Compound & Space group & System & Method & Result & measured \\
\hline
NaGeAs & No. 186 & - & r2SCAN meta-GGA & theoretical density 4.02 g cm⁻³; energy above the lowest-energy combination of other phases 5 meV per atom; crystal binding energy relative to isolated atoms 2.96 eV per atom & - \\
Pr2BiN & No. 129 & - & r2SCAN meta-GGA & atomic volume 27.0 Å³/atom & - \\
NOClF4 & No. 108 & - & r²SCAN+rVV10 & atomic volume 13.7 Å³/atom & - \\
RbAgO & No. 139 & neutral vacancy on the O sublattice (VO), O-rich & r2SCAN meta-GGA & formation energy 2.93 eV & - \\
α′-FeCo & - & - & r²SCAN, from the Fermi surface & mean plasma frequency 7.20 eV & - \\
olivine-type NaErGeO4 & - & - & r2SCAN meta-GGA & E_f(V_O) at the surface 3.62 eV & - \\
Lu12Ta3WO28 & No. 1 & - & r2SCAN meta-GGA & bulk modulus 159 GPa & - \\
stannite Cu2ZnGeTe4 & - & - & r²SCAN+rVV10 & formation energy -0.20 eV per atom & - \\
TlCrO3 & No. 62 & - & r²SCAN+U+rVV10 & maximum magnetic moment on an individual atom 2.40 μ_B; saturation magnetic polarisation J_s 0.00 T; FM stabilisation energy against the most favourable competing order -23 meV per magnetic atom & ordered moment = 2.46 μB (for Cr, 1.5 K, neutron powder diffraction) \\
SrCu2O4 & No. 88 & - & DFT (PBEsol) & atomic volume 11.9 Å³/atom & - \\
CaMgSiO4 olivine & - & - & r²SCAN+rVV10 & magnetic moment 0.00 μ_B/atom & - \\
KPrF4 & Pnma & - & r²SCAN+rVV10 & formation energy -4.03 eV per atom & - \\